Q: What does our DFT code (PBEsol) give for GaN: the GaN(10−10) surface with 2 Cl and 1 H added, structure 736fba?
A: The total energy change from the initial state is 0.27 eV.

Task: estimate the vdW-DF-cx result for PdS6Br2 [P21/c].
Answer: atomic volume 29.0 Å^3/atom

Q: What does r2SCAN+rVV10 give for hexagonal AlZr₂N [P6₃/mmc, #194]?
A: The calculated bandgap is 0.00 eV.

Task: estimate the rev-vdW-DF2 result for rhombohedral HfK₂I₆ [R-3, #148].
Answer: ρ_calc 4.62 g/cm³

Q: What does r2SCAN give for orthorhombic AlYSi [Cmcm, #63]?
A: The atomic volume is 19.6 Å^3/atom.
As measured, it has a volume of 19.57 Å³/atom (diffraction).

Task: estimate the VASP (RPBE) result for Rh(111) at 100 °C.
Answer: d-band centre (εd) -1.76 eV, E_exch with layer 2 (minimum) 0.00 eV, atop CO C-O stretch 2037 1/cm, desorption temperature T_des 450 K and coverage of CO 0.71 ML

Task: estimate the r2SCAN result for monoclinic NaAuI₄O₁₂ [C2, #5].
Answer: net magnetization 0.00 μB per atom

Q: What does r2SCAN+rVV10 give for a (100) slab of cubic Pb₃Na [Pm-3m, #221]?
A: The γ_surf is 0.47 J m-2.

Q: What does PBEsol give for orthorhombic CuLa₂Si₂ [Cmcm, #63]?
A: The ρ_calc is 5.94 g/cm³ and the DOS at the Fermi level is 0.83 per eV per atom.

Q: What does PBEsol give for orthorhombic AuPtZr [Pnma, #62]?
A: The net magnetization is 0.00 μB per atom.

Task: estimate the r2SCAN result for CaZnSi [P-6m2].
Answer: E_form -0.52 eV atom⁻¹

Task: estimate the r2SCAN+rVV10 result for LiPtBi [P4/nmm].
Answer: atomic volume 18.8 Å^3/atom

Q: What does PBE give for tetragonal In₅Lu₄Rb [P4/mmm, #123]?
A: The net magnetization is 0.00 μB per atom.

Task: estimate the r2SCAN result for orthorhombic ZnSeO₃ [Pnma, #62].
Answer: E_form -1.15 eV atom⁻¹
Experimentally, ZnSeO3 (phase not stated) has a formation enthalpy of -155.9 kcal/mol (298 K).

Task: estimate the optB86b-vdW result for 3R-Lu₂CCl₂.
Answer: atomic volume 20.1 Å^3/atom

Task: estimate the VASP (PBEsol, Makov-Payne) result for fourfold vacancy beside Al in HfO2 at Δμ(O) = −2 eV.
Answer: thermal ionisation energy of the first trapped electron 1.10 eV, relaxation energy for the first trapped electron 1.21 eV and defect correlation energy U 0.179 eV

Q: What does PBE give for trigonal Cu₂Pd [P-3m1, #164]?
A: The atomic volume is 13.2 Å^3/atom.

Q: What does PBE give for CsNi2S4 [R-3m]?
A: The E_form is -0.48 eV atom⁻¹.

Q: What does r2SCAN give for hexagonal RhSr [P6₃/mmc, #194]?
A: The atomic volume is 27.3 Å^3/atom.

Task: estimate the r2SCAN result for rhombohedral Gd₄Ba₃O₉ [R3, #146].
Answer: E_form -3.37 eV atom⁻¹

Q: What does PBE give for the (210) surface of BaPtGe [P213]?
A: The γ_surf is 0.76 J m-2.

Task: estimate the r2SCAN result for tetragonal Cu₂NiDy₂Si₅ [P4mm, #99] (remark: 4f moments left out).
Answer: net magnetization 0.00 μB per atom

Task: estimate the optB86b-vdW result for rhombohedral MgB₂C₂ [R-3m, #166].
Answer: atomic volume 8.8 Å^3/atom

Task: estimate the PBEsol interface line-up with HSE06 oxide band edges result for TaC-gated stack of 2.75-nm-thick HfO₂ on 0.5-nm-thick SiO₂ whose oxygen layer contains 3 N and whose contact plane contains 1 Nb and 3 Ru.
Answer: gate effective work function 4.60 eV